compound	symmetry	system	observed	method	remark	top zone-centre optical mode [cm-1]
Sn₅GeSi₄C₂	Cm, no. 8	+2% biaxial strain parallel to (001), zero out-of-plane strain	-	PET-MAD-S 1.6 (machine-learned potential)	without LO-TO splitting	762
Zn₃Rh₂Y	P6/mmm, no. 191	-	-	DFT (PBEsol)	without LO-TO splitting	268
AlGaAg₂O₄	Pnnm, no. 58	-	-	r2SCAN meta-GGA	without LO-TO splitting	732
Mg3ZnO4	Pm-3m	-	-	DFT (PBEsol)	without LO-TO splitting	517
Be₃Cd₃S₅Te	P3m1, no. 156	-	-	r2SCAN meta-GGA	without LO-TO splitting	641
ceria (CeO2)	Fm-3m	+1% biaxial strain in the (111) plane	unstrained CeO2 (cubic fluorite, Fm-3m): highest zone-centre phonon = 464 cm⁻¹ (ceramic, 300 K, Raman scattering)	DFT (PBEsol)	without LO-TO splitting	430
AgTaF₆ (silver hexafluorotantalate)	R3̄m, no. 166	-	-	DFT (PBEsol)	without LO-TO splitting	682
Bi₂RaO₆	P3̄1m, no. 162	-	-	DFT (PBEsol)	without LO-TO splitting	553